According to evGW0@r2SCAN, Zn2CdHgS3Se (Pm) (-2.4% biaxial strain in the (001) plane) has a calculated E$_{g}$ of 1.63 eV.
According to r2SCAN, HfAuCuIn (F-43m) (on the lattice of HfPdCuIn) has a mean nearest-neighbour (NN) spacing of 2.795 angstrom and an average distance from the Au site to its 8 nearest neighbors of 2.795 angstrom.
According to PBEsol, CsMgSbCl6 (P312) has a G$_{VRH}$ of 5.33 GPa, a polycrystalline Young's modulus (Hill) of 14.35 GPa, a C11 of 27.72 GPa, a C12 of 16.71 GPa and a C13 of 10.79 GPa.
At the r2SCAN level, Ba$_{6}$ZrSe$_{5}$S$_{3}$ (Fmm2) (remark: without LO-TO splitting) shows a highest optical phonon frequency at Γ of 257 1/cm.
At the PET-OMat-S (machine-learned potential) level, Ir$_{2}$Cu$_{2}$Pd (R-3m) shows a lowest ω$_{opt}$(Γ) (< 0 if imaginary) of 55.35 1/cm.
Experimentally, GaP (P63mc) has a band gap of 2.19 eV (nanostructure, film, 10 K, photoluminescence excitation). According to r2SCAN, hexagonal gallium(III) phosphide (+0.5% (11-20) biaxial strain) has a calculated minimum direct band gap of 1.727 eV.
According to r2SCAN, Sn$_{3}$Si$_{2}$C$_{3}$ (Fmm2) (using the Ge$_{3}$Si$_{2}$C$_{3}$ cell parameters) has a mean density of states in a window of roughly ±0.2 eV centred on E$_{F}$ of 0.073 states/eV per atom.
According to PET-OMAD-S (machine-learned potential), Na3LuO3 (Pm-3m) has a cell volume per atom of 13.9 A^3/atom.